DFT results

Crystal; Space group; Case; Method; Remark; Volume [Å³ per atom]; expt.
AuAg; Pm; -; CHGNet 0.3.0 (machine-learned potential); -; 18; -
Mo6AlSi; Pm-3; -; PET-MAD-S 1.6 (machine-learned potential); -; 15; -
Ti2WRu3; Cmmm; -; DFT (PBE); -; 15; -
Zr2GeSiO8; P3m1; -; DFT (PBEsol); -; 24; -
Sn3S4Se2; Cm; -2.25% (001) biaxial strain; PBE+D3(BJ); -; 23; -
WMoS2Se2; P-6m2; +1% (0001) biaxial strain; PET-OMAD-S+D3(BJ) (machine-learned potential); -; 18; -
In4AlGaAs4Sb2; P3m1; -2.4% [1-100] uniaxial strain; DFT (PBEsol); -; 28; -
Ba2ZrTiO6; P4mm; -; DFT (PBE); -; 14; -
alpha-AuO2F6; -; -; r²SCAN+D3(BJ); doubtful: two programs disagree under rev-vdW-DF2; 13; volume 13.27 Å³/atom (diffraction)
Al2MnNi; P4/mmm; -; PET-OMat-S (machine-learned potential); -; 13; -
MgInAlO4; Imma; -1% [001] uniaxial strain; DFT (PBEsol); -; 11; -
cubic zinc monosulfide; -; -0.5% (001) biaxial strain; Stillinger-Weber (force field); -; 20; unstrained ZnS (F-43m): volume 19.78 Å³/atom (diffraction)
VMoGe4; P21/m; -; DFT (PBE); -; 16; -
KTlBr2; P-3m1; -; r2SCAN meta-GGA; -; 37; -
Pb2ZrNbO6; P4/mmm; +3% [001] uniaxial strain; DFT (PBE); -; 14; -
Fe3GaBi; R-3m; +0.8% (0001) biaxial strain; DFT (PBE); -; 16; -